Computed values

With r2SCAN meta-GGA, we obtain for LiHg10Zn6RuO18 (P1) an atomic volume of 16 Å³/atom.
Calculations on CsCaGaTe$_3$ (No. 63) with HSE06+D3 yield an atomic volume of 35 Å³/atom.
With r2SCAN meta-GGA, we obtain for CoMnMoN$_3$ (No. 8) an atomic volume of 9 Å³/atom.
With r²SCANh, we obtain for K$_{15}$N$_{16}$HO$_{16}$F$_{32}$ (No. 8) an atomic volume of 16 Å³/atom.
Calculations on Ti2WNi (Fm-3m) with r2SCAN meta-GGA yield an atomic volume of 15 Å³/atom.
Calculations on Ag$_{32}$O$_{16}$N$_{15}$HS$_8$ (No. 1) with r²SCANh yield an atomic volume of 15 Å³/atom.
Calculations on CdIn3O5F (I212121) with r²SCAN+rVV10 yield an atomic volume of 13 Å³/atom.
With r2SCAN meta-GGA, we obtain for zinc metaphosphate (No. 9) an atomic volume of 13 Å³/atom. Measurements on it find a volume of 13.17 Å³/atom (293 K, diffraction).
With r²SCAN+rVV10, we obtain for Cs2Ag2TiTe4 (P42/mcm) an atomic volume of 35 Å³/atom.
With r²SCAN+rVV10, we obtain for Bi2Sn3Se6 (R-3m) an atomic volume of 28 Å³/atom.
Calculations on Ca2GeS3 (P-3m1) with r²SCAN+rVV10 yield an atomic volume of 22 Å³/atom.
With r²SCAN+rVV10, we obtain for Cs2TlBiSe3 (P213) an atomic volume of 37 Å³/atom.
With r²SCAN+rVV10, we obtain for BeHPO4·H2O (P1) an atomic volume of 9 Å³/atom.
Calculations on Ga$_2$GeO$_5$ (No. 10) with r2SCAN meta-GGA yield an atomic volume of 12 Å³/atom.
Calculations on CuS$_4$O$_{13}$ (No. 2) with r²SCAN+U+rVV10 yield an atomic volume of 13 Å³/atom.
With r²SCAN+rVV10, we obtain for silver bismuth sulphide (No. 166) an atomic volume of 22 Å³/atom. Experimentally, AgBiS2 (P-3m1) has a volume of 22.79 Å³/atom (diffraction).
Calculations on BaYPd$_2$ (No. 59) with r2SCAN meta-GGA yield an atomic volume of 27 Å³/atom.
With r2SCAN meta-GGA, we obtain for Ti$_5$Pt$_2$B$_8$ (No. 47) an atomic volume of 10 Å³/atom.
Calculations on Ca$_5$Pt$_2$Ge$_2$ (No. 64) with r2SCAN meta-GGA yield an atomic volume of 25 Å³/atom.
With r²SCAN+rVV10, we obtain for Tl$_2$HfO$_3$ (No. 147) an atomic volume of 19 Å³/atom.
With r2SCAN meta-GGA, we obtain for ZrTa$_3$N$_6$ (No. 11) an atomic volume of 11 Å³/atom.
With r2SCAN meta-GGA, we obtain for NiCu$_{17}$Ge$_2$ (No. 25) an atomic volume of 12 Å³/atom.
With r2SCAN meta-GGA, we obtain for CoSn2 (I4/mcm) an atomic volume of 18 Å³/atom. As measured, it has a volume of 18.42 Å³/atom (diffraction).
With HSE06 hybrid DFT, we obtain for Zr₂Sc₂CuRbF₁₆ (P1̄, #2) an atomic volume of 13 Å³/atom.
With r²SCAN+rVV10, we obtain for 2H-vanadium(IV) telluride (No. 194) an atomic volume of 26 Å³/atom. Experiment gives VTe2 (C2/m) a volume of 24.47 Å³/atom (diffraction).
Calculations on Ni2FeO4 (Fd-3m) with r2SCAN meta-GGA yield an atomic volume of 10 Å³/atom.
With r2SCAN meta-GGA, we obtain for La$_3$ScO$_6$ (No. 148) an atomic volume of 17 Å³/atom.
Calculations on ZrCl2 (P63/mmc) with HSE06+D3 yield an atomic volume of 20 Å³/atom. In the lab, ZrCl2 (R3m) shows a volume of 21.33 Å³/atom (diffraction).
Calculations on Hf2TaNbC4 (R-3m) with r2SCAN meta-GGA yield an atomic volume of 12 Å³/atom.
With r²SCAN+rVV10, we obtain for ordered Mg$_{0.5}$Cd$_{0.5}$Se (No. 115) an atomic volume of 27 Å³/atom.
With r²SCAN+rVV10, we obtain for cadmium(II) telluride (No. 220) an atomic volume of 33 Å³/atom. Experiment gives CdTe (F-43m) a volume of 34.01 Å³/atom (diffraction).
With r²SCAN+rVV10, we obtain for HgNb$_6$S$_{14}$ (No. 1) an atomic volume of 20 Å³/atom.